{"formula": "rock salt aluminum nitride", "xc": "RPBE", "formation energy per atom [eV atom⁻¹]": -1.26, "experiment": "AlN (P63mc): formation enthalpy = -75.6 kcal/mol, or -1.64 eV/atom (single crystal, 298.15 K, oxygen combustion calorimetry)"}
{"formula": "rhombohedral Bi2AlIn", "sg": "R-3m", "xc": "GGA-PBE", "remark": "doubtful: it includes the strain energy of another functional's geometry", "formation energy per atom [eV atom⁻¹]": 0.13}
{"formula": "monoclinic Ti2ZrHfS8", "sg": "P2/m", "xc": "PET-MAD-S 1.6 (machine-learned potential)", "remark": "doubtful: it includes the strain energy of another functional's geometry", "formation energy per atom [eV atom⁻¹]": -1.66}
{"formula": "rhombohedral HfZrSn2O6", "sg": "R3m", "xc": "r2SCAN meta-GGA", "formation energy per atom [eV atom⁻¹]": -2.68}
{"formula": "tetragonal FeNiCo2", "sg": "I4/mmm", "xc": "GGA-PBEsol", "formation energy per atom [eV atom⁻¹]": 0.01}
{"formula": "orthorhombic Al2InScN4", "sg": "Ama2", "xc": "GGA-PBEsol", "formation energy per atom [eV atom⁻¹]": -1.13}
{"formula": "L12 NiFe3", "xc": "PET-OMat-S (machine-learned potential)", "formation energy per atom [eV atom⁻¹]": 0.05}
{"formula": "cubic Al2Zn2Hg4Cr7", "sg": "Fd-3m", "xc": "GGA-PBE", "formation energy per atom [eV atom⁻¹]": 0.32}
{"formula": "tetragonal PdCo4Fe5", "sg": "P4/m", "xc": "MACE-MPA-0 (machine-learned potential)", "formation energy per atom [eV atom⁻¹]": -0.02}
{"formula": "hexagonal ReMoS4", "sg": "P-6m2", "xc": "GGA-PBE", "remark": "doubtful: it includes the strain energy of another functional's geometry", "formation energy per atom [eV atom⁻¹]": -0.56}
{"formula": "rhombohedral MoWTiC2", "sg": "R3m", "xc": "GGA-PBE", "formation energy per atom [eV atom⁻¹]": -0.25}
{"formula": "monoclinic Zr3GeSn2", "sg": "Cm", "xc": "LAK", "formation energy per atom [eV atom⁻¹]": -0.37}
{"formula": "SrCaSn2O6", "sg": "Fm-3m", "xc": "GGA-PBEsol", "formation energy per atom [eV atom⁻¹]": -2.25}
{"formula": "monoclinic TiNb2Ta2C5", "sg": "Cm", "xc": "GGA-PBE", "formation energy per atom [eV atom⁻¹]": -0.72}
{"formula": "trigonal MoWN2", "sg": "P3m1", "xc": "PET-OMAD-S (machine-learned potential)", "formation energy per atom [eV atom⁻¹]": -0.28}
{"formula": "PbCdSeTe", "sg": "R3m", "xc": "r2SCAN meta-GGA", "remark": "doubtful: it includes the strain energy of another functional's geometry", "formation energy per atom [eV atom⁻¹]": -0.54}
{"formula": "AgCu2Co", "sg": "P-6m2", "xc": "GGA-PBEsol", "formation energy per atom [eV atom⁻¹]": 0.22}
{"formula": "orthorhombic SnIn3Cu4", "sg": "Pmm2", "xc": "GGA-PBE", "formation energy per atom [eV atom⁻¹]": 0.03}
{"formula": "Al4InN5", "sg": "R-3m", "xc": "GGA-PBEsol", "formation energy per atom [eV atom⁻¹]": -1.00}
{"formula": "rhombohedral PbSi4C5", "sg": "R3m", "xc": "GGA-PBE", "formation energy per atom [eV atom⁻¹]": 0.25}
{"formula": "tetragonal PbBaCs2I6", "sg": "P4/mmm", "xc": "PBE+D3", "formation energy per atom [eV atom⁻¹]": -1.65}
{"formula": "trigonal Al4Se3S", "sg": "P3m1", "xc": "rev-vdW-DF2", "formation energy per atom [eV atom⁻¹]": -0.80}
{"formula": "hexagonal V2PbBaO6", "sg": "P-6m2", "xc": "r2SCAN meta-GGA", "remark": "doubtful: it includes the strain energy of another functional's geometry", "formation energy per atom [eV atom⁻¹]": -2.44}
{"formula": "NiAs-type PtSb", "sg": "P63/mmc", "xc": "GGA-PBE", "remark": "doubtful: it includes the strain energy of another functional's geometry", "formation energy per atom [eV atom⁻¹]": -0.39, "experiment": "formation enthalpy = -105 kJ/mol, or -0.545 eV/atom (298.15 K, direct synthesis calorimetry)"}